compound & symmetry & theory & G [GPa] & Young's modulus E [GPa] & measured \\
\hline
orthorhombic Hf2N & Pnnm, No. 58 & r2SCAN & 119 & 298 & - \\
CdI2-type PdTe2 & - & r2SCAN+rVV10 & 27 & 71 & - \\
CrSi & P4/nmm & PBEsol & 146 & 361 & CrSi (P213): Young's modulus 269.78 GPa \\
orthorhombic Na2TiO3 & Cmc21, No. 36 & r2SCAN & 19 & 50 & - \\
rhombohedral Sb2S3 & R-3m, No. 166 & r2SCAN+D4 & 21 & 52 & - \\
AlTaO4 & P3121 & r2SCAN & 15 & 23 & - \\
CsLiGa2Te2Se2 & P21/m & r2SCAN+rVV10 & 11 & 28 & - \\
monoclinic HgMnTe3O12 & P2, No. 3 & r2SCAN & 25 & 67 & - \\
monoclinic ordered Na0.5Li0.5AlO2 & P2/m, No. 10 & r2SCAN & 106 & 258 & - \\
NaHfTa4Bi & P4/nmm & r2SCAN+rVV10 & 27 & 71 & - \\
wurtzite AlP & - & r2SCAN+rVV10 & 49 & 125 & - \\
orthorhombic CaAg2Cd10 & Fmmm, No. 69 & r2SCAN+rVV10 & 23 & 62 & - \\
monoclinic Mn3(PO4)2 & P21/c, No. 14 & r2SCAN+U & 38 & 99 & - \\
CuAl3O6 & R3 & r2SCAN & 146 & 365 & - \\
Ti5C4N & R-3m & r2SCAN & 206 & 492 & - \\
Ba2Ti4O7N & I4/mmm & r2SCAN & 86 & 219 & - \\
orthorhombic SrMg2Ir & Cmcm, No. 63 & r2SCAN & 28 & 70 & - \\
SnGe3Te4 & R3m & r2SCAN+rVV10 & 24 & 59 & SnGe3Te4 (alloy, R3m): shear modulus 16.5 GPa (resonant ultrasound spectroscopy at room temperature), Young's modulus 42.9 GPa (resonant ultrasound spectroscopy at room temperature) \\
rhombohedral NiSc2TiO6 & R3, No. 146 & r2SCAN+U & 84 & 220 & - \\
monoclinic Zn2As2O7 & P21/c, No. 14 & r2SCAN & 41 & 107 & - \\
orthorhombic BiAs3O6 & P212121, No. 19 & r2SCAN & 16 & 39 & - \\
orthorhombic ScCoAl & Pnma, No. 62 & PBEsol & 39 & 106 & - \\
orthorhombic Ta2AuB & Cmcm, No. 63 & r2SCAN & 96 & 256 & - \\
tetragonal Sr19O18(O2)2 & P4/mmm, No. 123 & r2SCAN & 49 & 125 & - \\
LuBiMg2O6 & P-1 & r2SCAN & 49 & 129 & - \\
monoclinic CsCaYTe3 & P21/m, No. 11 & r2SCAN+rVV10 & 19 & 48 & - \\
hexagonal Pd2PtBi2Sb & P63/mmc, No. 194 & r2SCAN+rVV10 & 28 & 79 & - \\
HfZr3Sn4O12 & P1 & r2SCAN & 46 & 110 & - \\
triclinic Hf26O49Se3 & P1, No. 1 & r2SCAN & 88 & 226 & - \\
orthorhombic ThNiCu & Pnma, No. 62 & PBEsol & 33 & 90 & - \\
tetragonal Ba5Hf4TaN10 & P4/n, No. 85 & r2SCAN & 43 & 115 & - \\
KSc22C17 & P-1 & r2SCAN & 59 & 149 & - \\